Simulation summary

crystal	symmetry	system	method	remark	result	observed
In3Al2N3P2	R3m, No. 160	-	PET-OMat-S (machine-learned potential)	without LO-TO splitting	highest Γ-point phonon frequency 684 cm^-1	-
Ta4AlGa	I422, No. 97	-	PET-MAD-S 1.6 (machine-learned potential)	without LO-TO splitting	highest Γ-point phonon frequency 413 cm^-1	-
Ag2Ru5	I4/mmm, No. 139	-	N12	-	average DOS within approximately ±0.2 eV of the Fermi level 1.090 states/eV per atom	-
KBaGaO3	C2/m, No. 12	-	GGA-PBEsol	-	electron band mass 0.49 mₑ	-
TiTaCu2	P2/m	-	LDA	-	average DOS within approximately ±0.2 eV of the Fermi level 0.770 states/eV per atom; mean magnitude of the group velocity on the Fermi surface 3.963 10⁵ m/s	-
Pd10ZnAg	C2/m, No. 12	-	MACE-MPA-0 (machine-learned potential)	-	lowest optical-branch frequency at the BZ center (negative for an imaginary mode) 80.19 cm^-1	-
InSbF6	C2/m	-	GGA-PBEsol	-	one-third of the trace of the high-frequency dielectric tensor 2.787; directionally averaged long-wavelength refractive index 1.669	-
Cs3KAu4	Pm-3m, No. 221	-	PET-MAD-S 1.6 (machine-learned potential)	-	K_0 11 GPa	-
EuAs2O4I	P4/mmm, No. 123	-	MACE-MPA-0 (machine-learned potential)	-	heat of formation -1.5 eV atom⁻¹	-
YTi2TaO8	I-4m2, No. 119	-	r²SCAN	-	mass density 5.512 g/cm³; mean nearest-neighbor separation 1.860 Å; lattice constant a 6.858 Å; unit-cell edge length c 6.322 Å; mean Y-site bond distance (CN = 8) 2.354 Å	-
Hf2TiPt9	P-3m1, No. 164	-0.75% biaxial strain in the (0001) plane	r²SCAN	-	lattice constant a 5.588 Å; unit-cell edge length c 6.925 Å; mass density 19.16 g/cm³; mean nearest-neighbor separation 2.783 Å; smallest first-neighbour distance of hafnium 2.794 Å; maximum first-shell bond length around hafnium 2.831 Å	-
Cd2HgZn3Se6	P3m1, No. 156	-	ωB97X	-	calculated band-gap energy 5.4 eV	-
Sc3As2S	Immm, No. 71	-2% biaxial strain in the (100) plane	r²SCAN	without LO-TO splitting	highest Γ-point phonon frequency 306 cm^-1	-
BaAlGaSn2	I-4m2, No. 119	-	GGA-PBEsol	-	mass density 5.770 g/cm³; mean nearest-neighbor separation 2.973 Å; lattice constant a 4.741 Å; unit-cell edge length c 12.07 Å; mean Al-site bond distance (CN = 4) 2.794 Å	-
Mg2Zn5S7	R3m, No. 160	-	r²SCAN	-	electron band mass 0.22 mₑ	-
Ti2WCu	P4/mmm	-	PET-OMat-S (machine-learned potential)	-	lowest optical-branch frequency at the BZ center (negative for an imaginary mode) 135.7 cm^-1	-
Pb3Si2C3	Fmm2, No. 42	-	LDA	doubtful: it includes the strain energy of another functional's geometry	heat of formation 0.8 eV atom⁻¹	-
Ru5Pb3	Cmmm	-	GGA-PBEsol	-	net spin moment 0.1 μB/atom	-
Ta5NbAs2P4	P1	-	PET-MAD-S 1.6 (machine-learned potential)	-	G_VRH 102.5 GPa; Young's modulus (Voigt–Reuss–Hill average) 256.0 GPa; highest zone-center phonon frequency of the computed cell 387.3 cm^-1; enthalpy of mixing ΔH_mix from the Fdd2 end members Nb3AsP2 and Ta3AsP2 -0.183 meV per atom; Voigt-Reuss-Hill Poisson ratio ν_VRH 0.249; speed of sound (longitudinal, polycrystalline) 5.329 km/s	-
CuVO3	Cm, No. 8	-	GGA-PBEsol	doubtful	one-third of the trace of the high-frequency dielectric tensor 7.678; directionally averaged long-wavelength refractive index 2.771	-
AgAl7	C2/m, No. 12	-	PET-OMat-S (machine-learned potential)	-	V/N 17 Å³ per atom	-
TaAu5	Amm2, No. 38	-	HSE	-	calculated band-gap energy 0.0 eV	-
Sn3SeTe2	Immm, No. 71	-	r²SCAN	-	V/N 31 Å³ per atom	-
Ba2CoAuN	P4/mmm, No. 123	at 1.5 GPa	LDA	-	average DOS within approximately ±0.2 eV of the Fermi level 0.426 states/eV per atom	-
SrCaAuAs	F-43m, No. 216	-	PET-OMAD-S (machine-learned potential)	-	V/N 25 Å³ per atom	-
VZrTa2Ge2	I4mm, No. 107	-	r²SCAN	-	mass density 10.28 g/cm³; mean nearest-neighbor separation 2.696 Å; lattice constant a 3.824 Å; unit-cell edge length c 14.35 Å; mean V-site bond distance (CN = 5) 2.739 Å	-
RbIF6	R-3m, No. 166	-	GGA-PBEsol	without LO-TO splitting	highest Γ-point phonon frequency 560 cm^-1	-
La2Ag2SiSn	P3m1, No. 156	-	GGA-PBEsol	-	lowest optical-branch frequency at the BZ center (negative for an imaginary mode) 69.69 cm^-1	-
NbRu5	P-62m, No. 189	-	LAK	-	V/N 15 Å³ per atom	-
La4Se3O4	Amm2	-2.4% biaxial strain in the (010) plane	LDA	-	calculated band-gap energy 1.0 eV	unstrained La4Se3O4 (Amm2): band gap 1.9 eV (powder, diffuse reflectance)
cristobalite-type AlPO4	I-4, No. 82	-3% biaxial strain in the (001) plane	PET-OMat-S (machine-learned potential)	-	V/N 15 Å³ per atom	unstrained AlPO4 (P3221): volume 12.88 Å³/atom (298 K, diffraction)
LaSi2NbO8	I-4m2	-	GGA-PBEsol	-	lowest optical-branch frequency at the BZ center (negative for an imaginary mode) 83.65 cm^-1; one-third of the trace of the high-frequency dielectric tensor 4.627; lattice thermal conductivity at 300 K, averaged over x, y and z 3.662 W/m-K; lattice thermal conductivity perpendicular to the c axis at 300 K 3.482 W/m-K; lattice contribution to the c-axis thermal conductivity at 300 K 4.021 W/m-K; lattice thermal conductivity (κ_xx + κ_yy + κ_zz)/3 at 300 K with one isotope per element 3.666 W/m-K	-